crystal & space group & system & method & remark & result & measured \\
\hline
Li11 Mg1 & P-6m2 & lithium-site copper (CuLi) (site 4 of 6), substituted fraction x = 1/44 & PBEsol & - & D(E) averaged from about 0.4 eV below to about 0.4 eV above E$_F$ 0.437 states/eV per atom & - \\
Cu3 Nb1 Se4 & P-42m & -3% biaxial strain in the (001) plane, indexed on the ordered cell & PBEsol & - & calculated widest DOS gap near the Fermi level E$_F$ 1.142 eV; calculated HOMO-LUMO gap 1.142 eV & unstrained Cu3 Nb1 Se4 (P-43m): band gap = 2.14 eV (powder, optical absorption) \\
La1 Nb1 O4 & I4$_1$/a & - & SCAN & - & calculated widest DOS gap near the Fermi level E$_F$ 4.565 eV; calculated HOMO-LUMO gap 4.565 eV & La1 Nb1 O4 (C2/c): optical gap = 4.35 eV (from a fit that allows for excitons, at an unstated temperature, by diffuse reflectance, on a powder) \\
Co1 Ti1 & Pm-3m & - & PBEsol & doubtful & magnetic moment per atom 0.37 μ_B/atom & - \\
Be1 Cd2 Mg2 Te5 & Cm & tellurium-site antimony (SbTe) (site 3 of 5), substituted fraction x = 1/15 & LAK & doubtful: it includes the strain energy of another functional's geometry & ΔE$_{sub}$ 2.34 eV & - \\
I6 Na2 Re1 & R-3 & 2D form, 2 layers thick & PBE0@PBE & - & highest spin moment of any atom 2.186 Bohr magnetons & - \\
Bi2InSbS2Te4 & Pm & - & SevenNet-l3i5+D3(BJ) (machine-learned potential) & - & formation energy from the elements -0.33 eV per atom & - \\
Ge3 Se1 Sn1 Te3 & P1 & neutral antisite tin on the germanium sublattice (SnGe) (site 1 of 3), biaxial ε$_∥$ = -1%, (001) plane in the ordered lattice's basis, cell size 32 atoms, μ$_i$ at pure-element values & PBE & doubtful & E$_f$ -0.20 eV & - \\
Hf1 Se4 V1 & P2/m & 2D form, 1-layer-thick film & LDA & - & D(E) averaged from about 0.2 eV below to about 0.2 eV above E$_F$ 0.565 states/eV per atom; spin polarization ratio near the Fermi energy 56.34 %; highest spin moment of any atom 0.933 Bohr magnetons & - \\
diamond cubic Si & Fd-3m & (111) surface, 6.3 Å film, hydrogen-capped & HSE06 & - & calculated direct gap E$_g$,dir 2.698 eV & bulk Si (diamond, Fd-3m): smallest direct gap = 3.4 eV (approximate) \\
S1 Se1 Sn1 & P6$_3$mc & 2D form, 1-layer-thick film & r²SCAN+rVV10 & doubtful & ionization potential (IP) 6.60 eV & - \\
Cu3Au-type Pt$_3$Zn & - & - & LAK & - & D(E) averaged from about 0.4 eV below to about 0.4 eV above E$_F$ 0.765 states/eV per atom & - \\
Ge2N2O & Cmc21 & - & PBE & - & calculated direct gap E$_g$,dir 2.698 eV & - \\
Br7 Cl1 Nb2 & Cm & - & PBE+D3(BJ) & - & mean shortest distance from Cl to any other atom 2.558 Å; mean shortest distance from Br to any other atom 2.530 Å & - \\
orthorhombic MgSiN2 & Pna21 & C substituting for N (site 1 of 2), 1 in 16 & PBE0@PBE & - & calculated widest DOS gap near the Fermi level E$_F$ 3.152 eV; calculated HOMO-LUMO gap 2.292 eV; total magnetization of the cell 1 Bohr magnetons; highest spin moment of any atom 0.194 Bohr magnetons & undoped MgSiN2 (wurtzite-type superstructure, orthorhombic, Pna21): band gap = 5.6 eV (powder, X-ray absorption and emission spectroscopy) \\
Al1 Sc1 Se3 & P3m1 & - & r²SCAN+D3(BJ) & - & cell volume per atom 24.4 Å³/atom & - \\
bcc W & - & - & EAM (force field) & - & cell volume per atom 15.8 Å³/atom & volume = 15.85 Å³/atom (298 K, diffraction) \\
Cs1 In1 Te3 & P2$_1$/c & (010)-oriented surface, d$_{slab}$ = 6.6 Å & LDA & - & CBM depth below vacuum 3.10 eV & - \\
As1 Cd1 & Pbca & (010)-oriented surface, d$_{slab}$ = 11.7 Å & PBEsol+D3(BJ) & doubtful: it includes the strain energy of another functional's geometry & γ$_{surf}$ 0.83 J m⁻² & - \\
C4 Ge1 Si3 Sn2 & Cm & neutral interstitial krypton (Kr$_{\mathrm{i}}$), 30-atom simulation cell, with respect to the elemental phases & PET-OMat-S (machine-learned potential) & - & E$_f$ 6.03 eV & - \\
Hf1 Ni1 Si2 & Pmn2$_1$ & - & SevenNet-l3i5 (machine-learned potential) & without LO-TO splitting & highest phonon wavenumber at q = 0 (without LO–TO splitting) 409 cm-1 & - \\
delafossite CuInO2 & R-3m & (11-20) surface, 8.3 Å film & r²SCANh & - & calculated direct gap E$_g$,dir 1.181 eV & - \\
C1 N1 Nb1 Ta1 & Cm & (010)-oriented surface, d$_{slab}$ = 4.5 Å & PBE & - & γ$_{surf}$ 2.80 J m⁻² & - \\
Ag1 Li2 Sn2 & I4$_1$/amd & (001)-oriented surface, d$_{slab}$ = 14.9 Å & PBE+D3(BJ) & - & work function φ 3.89 eV & - \\